Compound & Symmetry & System & Functional & Remark & Result & expt. \\
\hline
copper germanium sulfide & Imm2, orthorhombic & at 10 GPa & DFT-r2SCAN & - & longest S bond length in the first coordination shell 2.285 Å; ΔV/V$_{0}$ -9.218 % & - \\
Ba$_{4}$SbTe$_{2}$I & I4/mmm, tetragonal & - & PET-MAD-S 1.6 (machine-learned potential) & - & shear modulus (VRH average) 16.27 GPa; isotropic Young's modulus in the Voigt–Reuss–Hill (VRH) scheme 40.57 GPa; C11 69.43 GPa; C12 7.89 GPa; C13 7.75 GPa; C33 55.85 GPa & - \\
Al$_{3}$InAsSb$_{3}$ & P3m1, trigonal & - & SCAN & - & harmonic average of the effective mass of holes over crystal directions 0.171 mₑ & - \\
Sn$_{4}$CuPd & P4/mmm, tetragonal & - & DFT-PBEsol & without LO-TO splitting & highest phonon wavenumber at q = 0 (without LO–TO splitting) 164 cm^-1 & - \\
Pd5Zn4Al & P4/mmm & - & optB88-vdW & - & computed band gap 0.00 eV & - \\
cubic zinc peroxide & - & - & DFT-HSE06 & - & cell parameter a 4.896 Å; ρ 5.510 g/cm³; mean distance to the closest neighbouring atom 1.677 Å; minimum first-shell distance around Zn 2.113 Å; longest Zn bond length in the first coordination shell 2.113 Å & a = 4.871 Å (cubic, X-ray diffraction), density = 5.5 g/cm³ \\
Mn2FeNi9 & P-3m1 & - & PBEsol+SOC & - & magnetization M 1.22 Bohr magnetons per atom & - \\
BiScSe$_{3}$ & P2$_{1}$/m, monoclinic & - & DFT-PBEsol & - & computed direct gap E$_{g}$,dir 1.027 eV & - \\
chromium hexafluoride & R$\bar{3}$, rhombohedral & at 6 GPa & r2SCAN+rVV10 & - & cell parameter a 4.455 Å; unit cell dimension c 12.30 Å; ρ 3.913 g/cm³; mean distance to the closest neighbouring atom 1.732 Å; minimum first-shell distance around Cr 1.732 Å; longest Cr bond length in the first coordination shell 1.732 Å & - \\
Ga$_{2}$Y$_{6}$N & Fm$\bar{3}$m, cubic & - & DFT-PBEsol & - & VRH Poisson's ratio 0.225; isotropic aggregate V$_{P}$ 4.831 km s⁻¹; polycrystalline transverse sound velocity 2.877 km s⁻¹; Debye characteristic temperature from elastic data 332.7 K & - \\
Co2Pt2Ni3 & R3m & - & DFT-r2SCAN & - & density of states within about 0.2 eV of the Fermi energy 1.003 states/eV per atom; spin polarization near the Fermi level -70.58 %; largest single-site spin moment (m$_{max}$) 1.973 Bohr magnetons & - \\
InIrZrMg & F$\bar{4}$3m, cubic & - & DFT-HSE06 & - & mean atomic volume 17.8 Å³ per atom & - \\
AlAuV$_{4}$C$_{2}$ & P$\bar{6}$m2, hexagonal & - & OFR2 & - & ΔH$_{f}$ -0.53 eV/atom & - \\
tungsten mononitride & C2/m, monoclinic & - & DFT-PBEsol & - & computed band gap 0.00 eV & - \\
dicopper oxide & P4$_{2}$/mnm, tetragonal & - & DFT (LDA) & - & mean atomic volume 10.6 Å³ per atom & Cu2O (Pn-3m): volume = 12.97 Å³/atom (diffraction) \\
Zn$_{2}$Sb$_{2}$O$_{7}$ & C2/m, monoclinic & +2.4% uniaxial strain along [001], other dimensions held & DFT-r2SCAN & - & harmonic average of the effective mass of holes over crystal directions 2.860 mₑ; energy relative to the unstrained structure 1.534 meV atom⁻¹; uniaxial stress σ (positive in tension) 1.989 GPa & - \\
SnV$_{2}$PtS$_{8}$ & P2/m, monoclinic & - & rVV10 & - & ΔH$_{f}$ -0.64 eV/atom & - \\
YBaLiICl$_{5}$ & P1, triclinic & - & DFT-r2SCAN & - & ρ 3.214 g/cm³; mean distance to the closest neighbouring atom 2.668 Å; cell parameter a 6.626 Å; b lattice parameter 6.831 Å; unit cell dimension c 6.985 Å; mean Y-site bond distance (CN = 6) 2.704 Å & - \\
Sn$_{2}$Hf$_{3}$ & P4/mbm, tetragonal & - & optB88-vdW & - & density of states within about 0.2 eV of the Fermi energy 0.772 states/eV per atom; shear modulus (VRH average) 55.72 GPa; isotropic Young's modulus in the Voigt–Reuss–Hill (VRH) scheme 142.6 GPa; C11 181.4 GPa; C12 77.12 GPa; C13 77.36 GPa & - \\
C$_{18}$Br$_{6}$ & Fdd2, orthorhombic & at 4.5 GPa & r2SCAN+D3(BJ) & - & cell parameter a 12.07 Å; b lattice parameter 20.76 Å; unit cell dimension c 12.12 Å; ρ 3.042 g/cm³; mean distance to the closest neighbouring atom 1.422 Å; minimum first-shell distance around C 1.226 Å & C18Br6 (Fdd2): a = 13.647, b = 21.689, c = 12.508 Å (150 K, diffraction, on the paper's own axes) \\
Rh$_{5}$Ru$_{5}$Cr$_{2}$ & P$\bar{4}$m2, tetragonal & - & v2-sregTM & - & density of states within about 0.4 eV of the Fermi energy 1.177 states/eV per atom & - \\
In$_{3}$NiSc$_{4}$ & P4/mmm, tetragonal & spins alternating (100) planes & SOGGA11 & - & magnetization M 0.00 Bohr magnetons per atom & - \\
TiRu$_{4}$W$_{3}$ & I4/mmm, tetragonal & - & DFT-r2SCAN & - & mean atomic volume 14.8 Å³ per atom & - \\
AsOF & Cc, monoclinic & - & HSE06+D3 & - & m$_{e}$* 0.84 mₑ & - \\
Co4Ag3Al & Cm & - & DFT-PBEsol & - & reflectivity R(λ = 589 nm) 65.53 %; index of refraction at 589 nm 2.517; extinction coefficient at 589 nm 4.104; index of refraction at 193 nm 1.215; extinction coefficient at 193 nm 1.786 & - \\
C$_{13}$H$_{6}$S$_{12}$ & P$\bar{1}$, triclinic & - & rVV10 & - & harmonic average of the effective mass of holes over crystal directions 1.166 mₑ & - \\
La5AgS8 & I-4 & - & DFT-HSE06 & - & cell parameter a 8.669 Å; unit cell dimension c 8.745 Å; ρ 5.351 g/cm³; mean distance to the closest neighbouring atom 2.873 Å; minimum first-shell distance around La 2.868 Å; longest La bond length in the first coordination shell 3.206 Å & - \\
SnIn$_{2}$GeTe$_{4}$ & P1, triclinic & - & MACE-MPA-0 (machine-learned potential) & - & shear modulus (VRH average) 17.45 GPa; isotropic Young's modulus in the Voigt–Reuss–Hill (VRH) scheme 45.62 GPa; highest Gamma-point phonon wavenumber of the calculated cell 122.7 cm^-1; energy relative to the ordered P2/m structure 0.073 meV atom⁻¹; VRH Poisson's ratio 0.307; isotropic aggregate V$_{P}$ 3.144 km s⁻¹ & - \\
Be$_{2}$STe & I$\bar{4}$2d, tetragonal & - & r2SCAN+rVV10 & - & mean atomic volume 18.0 Å³ per atom & - \\
MgAt2 & P-3m1 & - & rev-vdW-DF2 & - & m$_{e}$* 0.14 mₑ & - \\
C6N6S3 & P21 & - & DFT (LDA) & - & harmonic average of the effective mass of holes over crystal directions 3.124 mₑ & - \\
GaScCl$_{6}$ & C2, monoclinic & - & HSE06+D3 & - & mean Sc-site bond distance (CN = 6) 2.490 Å & - \\